{"formula": "Ti3AlN(100) [Pm-3m] on top of BaSnO3(100) [Pm-3m], fit 3", "xc": "r²SCAN+rVV10", "shortest nearest-neighbor distance across the interface [angstrom]": 1.80, "potential step due to the interface dipole [eV]": 0.326}
{"formula": "F-43m GaP(110) on Pnma SrH2(100)", "xc": "r²SCAN+rVV10 with HSE06 band edges", "valence band offset of the film with respect to the substrate [eV]": 1.75, "conduction band offset of the film with respect to the substrate [eV]": -0.245}
{"formula": "Fm-3m TaC(100) on Fm-3m YH2(111)", "xc": "r²SCAN+rVV10", "interface separation energy [J/m2]": 2.07, "shortest nearest-neighbor distance across the interface [angstrom]": 2.02, "contact potential difference V_CPD [eV]": 0.743}
{"formula": "CoSi2 on BeTe(001)", "xc": "r²SCAN with HSE06 band edges", "remark": "this method failed a lab check: a barrier's change between two contacts on one III–V crystal; this method failed a lab check: a barrier's change between two nitrides or other such compounds on Si or Ge", "n-type SBH [eV]": 2.16, "p-type SBH [eV]": 0.245}
{"formula": "Al(100) [Fm-3m] on top of KBr(100) [Fm-3m]", "xc": "r²SCAN+rVV10", "shortest nearest-neighbor distance across the interface [angstrom]": 3.16, "potential step due to the interface dipole [eV]": 0.720}
{"formula": "BaSiO3(001) [P212121] on top of Ca3WO6(001) [P21/c]", "xc": "r²SCAN+rVV10", "interface separation energy [J/m2]": 0.871, "shortest nearest-neighbor distance across the interface [angstrom]": 2.34, "potential step due to the interface dipole [eV]": -0.461}
{"formula": "ZrC(100)–1L-WSe2 interface", "xc": "r²SCAN+rVV10 with HSE06 band edges", "remark": "this method failed a lab check: a barrier's change between two contacts, against spectra", "n-type SBH [eV]": 0.568, "p-type SBH [eV]": 1.18}
{"formula": "Pmn21 Cu3PSe4(010) on Pbca ZnSb(001)", "xc": "r²SCAN+rVV10", "interface separation energy [J/m2]": 0.655, "shortest nearest-neighbor distance across the interface [angstrom]": 2.55, "potential step due to the interface dipole [eV]": -0.0902}
{"formula": "W(110) on LiF(110) (rock salt structure)", "xc": "r²SCAN+rVV10 with HSE06 band edges", "n-type SBH [eV]": 5.20}
{"formula": "aluminum containing dissolved zirconium at 600 kelvin", "xc": "r2SCAN meta-GGA", "E_seg,min [eV]": -0.743, "volume increase per atom of solute in solid solution [Å³]": 9.44}
{"formula": "Al2O3(0001) [R-3c]/RbHoSe2(10-14) [R-3m] interface", "xc": "r²SCAN+rVV10 with HSE06 band edges", "remark": "4f levels left out", "valence band offset of the film with respect to the substrate [eV]": -2.47, "conduction band offset of the film with respect to the substrate [eV]": 3.17}
{"formula": "NaCl(100) [Fm-3m] on top of Ba2OTe(001) [P4/nmm]", "xc": "r²SCAN+rVV10", "interface separation energy [J/m2]": 0.258, "shortest nearest-neighbor distance across the interface [angstrom]": 3.27, "potential step due to the interface dipole [eV]": -0.196}
{"formula": "4H-SiC covered by a-Si0.7Al0.3O1.13N0.48", "xc": "dielectric-dependent PBE0", "remark": "a learned potential made the glass", "calculated Eg of the dielectric [eV]": 6.60}
{"formula": "Pm-3m TlCl(100) on P63mc BeO(10-10)", "xc": "r²SCAN+rVV10", "interface separation energy [J/m2]": 0.227, "shortest nearest-neighbor distance across the interface [angstrom]": 3.06, "potential step due to the interface dipole [eV]": -0.0327}
{"formula": "LaZn5(0001) [P6/mmm] on top of ZnF2(101) [P42/mnm]", "xc": "r²SCAN+rVV10", "shortest nearest-neighbor distance across the interface [angstrom]": 2.36, "potential step due to the interface dipole [eV]": -1.19}
{"formula": "bilayer of KC3H3O3", "xc": "r²SCAN+rVV10", "separation work [J/m2]": 0.219, "interlayer sliding stiffness [GPa/nm]": 9.00, "vertical distance between the layers' facing surface atoms [angstrom]": 0.0466}
{"formula": "In on BP(110)", "xc": "r²SCAN with HSE06 band edges", "remark": "this method failed a lab check: a barrier's change between two contacts on one III–V crystal; this method failed a lab check: a barrier's change between two nitrides or other such compounds on Si or Ge", "n-type SBH [eV]": 1.45, "p-type SBH [eV]": 0.498}
{"formula": "Sc2Cu2Sr2BaO5S2", "sg": "I4/mmm", "xc": "HSE06 hybrid DFT", "calculated direct band gap [eV]": 3.19, "calculated band gap with SOC [eV]": 3.18, "experimental value": "Sc2Cu2Sr2BaO5S2 (alloy, I4/mmm): band gap = 3.21 eV (diffuse reflectance)"}
{"formula": "HgF2(110) [Fm-3m]/CaSnO3(010) [Pnma] interface, fit 4", "xc": "r²SCAN+rVV10 with HSE06 band edges", "valence band offset of the film with respect to the substrate [eV]": -0.847, "conduction band offset of the film with respect to the substrate [eV]": -2.57}
{"formula": "BeS(110) [F-43m] covered by FePd(001) [P4/mmm]", "xc": "r²SCAN+rVV10 with HSE06 band edges", "remark": "this method failed a lab check: a barrier's change between two metals on one substrate", "n-type SBH [eV]": 1.49, "p-type SBH [eV]": 2.59}
{"formula": "V2SiO4", "sg": "Fd-3m", "case": "partner: Au(111)", "xc": "r²SCAN+rVV10", "DFT (r2SCAN+rVV10) work of adhesion to the gold (111) surface [J/m2]": 2.07, "r2SCAN+rVV10 wetting ratio with Au(111)": 0.87, "r2SCAN+rVV10 interfacial energy with Au(111) [J/m2]": 1.49}
{"formula": "P63/mmc GaS(0001) on I41/amd YVO4(100)", "xc": "r²SCAN+rVV10 with HSE06 band edges", "valence band offset of the film with respect to the substrate [eV]": 2.46, "conduction band offset of the film with respect to the substrate [eV]": 0.285}
{"formula": "Ti3InB4", "sg": "P-6m2", "case": "partner: Al(111)", "xc": "r²SCAN+rVV10", "DFT (r2SCAN+rVV10) work of adhesion to the aluminum (111) surface [J/m2]": 3.87, "r2SCAN+rVV10 wetting ratio with Al(111)": 1.77}
{"formula": "monolayer arsenene on Ag(100)", "xc": "r²SCAN+rVV10", "work per unit area to rigidly separate the interface [J/m2]": 0.801, "height of the monolayer above the substrate surface [angstrom]": 2.53, "contact work function [eV]": 4.32, "shift of the vacuum level caused by the 2D overlayer [eV]": -0.149}